First-principles data

BLYP run on perovskite Ni3MgC finished: net spin moment = 0.00 μ_B/atom
revPBE+D3 run on CrPdO2 delafossite (remark: in its own antiferromagnetic order) finished: net spin moment = 0.00 μ_B/atom
vdW-DF3-opt2 run on FeB-type LaSi in Pnma finished: net spin moment = 0.00 μ_B/atom
vdW-DF2 run on Ca3Cr2Si3O12 in Ia-3d (remark: in its own antiferromagnetic order) finished: net spin moment = 0.00 μ_B/atom
vdW-DF-cx run on Zr2Co in I4/mcm finished: net spin moment = 0.00 μ_B/atom
vdW-DF-cx run on MoPt2-type Pt2V finished: net spin moment = 0.00 μ_B/atom
r2SCANh run on kagome-staircase V2Ni3O8 finished: net spin moment = 0.15 μ_B/atom
r2SCAN0 run on mullite-type Mn2BiO5 (remark: in its own antiferromagnetic order) finished: net spin moment = 0.00 μ_B/atom
r2SCAN0 run on hcp Lu finished: net spin moment = 0.68 μ_B/atom
DFT (PBE) run on C15 Rh2La in Fd-3m finished: net spin moment = 0.00 μ_B/atom
B3LYP run on inverse Heusler CoFe2Si in F-43m (remark: in its own antiferromagnetic order) finished: net spin moment = 0.00 μ_B/atom; vs experiment: saturation moment per atom 1.248 μB (inverse Heusler Xa (Hg2CuTi type))
revTPSS run on Ni3S4 in Fd-3m finished: net spin moment = 0.00 μ_B/atom
revPBE+D3 run on B2 NiTi in Pm-3m finished: net spin moment = 0.00 μ_B/atom
OFR2 run on Al4W in Cm finished: net spin moment = 0.00 μ_B/atom
MS2 run on marcasite-type FeSe2 finished: net spin moment = 0.00 μ_B/atom
rVV10 run on Pt2Ce in Fd-3m finished: net spin moment = 0.00 μ_B/atom
optB86b-vdW run on PbFeO4B in Pnma (remark: in its own antiferromagnetic order) finished: net spin moment = 0.00 μ_B/atom
vdW-DF3-opt2 run on AlB2-type MnB2 in P6/mmm (remark: in its own antiferromagnetic order) finished: net spin moment = 0.00 μ_B/atom; vs experiment: saturation moment per atom 0.19 μB (per Mn atom, corrected for Mn3B4 impurity)
r2SCAN+D4 run on perovskite MnGdO3 finished: net spin moment = 0.60 μ_B/atom
PBE+U run on penroseite (NiSe2) (remark: in its own antiferromagnetic order) finished: net spin moment = 0.00 μ_B/atom
AM05 run on α-W2YbKO8 finished: net spin moment = 0.08 μ_B/atom
rev-vdW-DF2 run on Mo3Fe2O8 in P63mc (remark: in its own antiferromagnetic order) finished: net spin moment = 0.00 μ_B/atom
DFT (r2SCAN) run on rock-salt EuSe in Fm-3m finished: net spin moment = 3.50 μ_B/atom; vs experiment: saturation moment per atom 3.38 μB
PBE+D3 run on MnSiO3 clinopyroxene (remark: D3 may have made this false; in its own antiferromagnetic order) finished: net spin moment = 0.00 μ_B/atom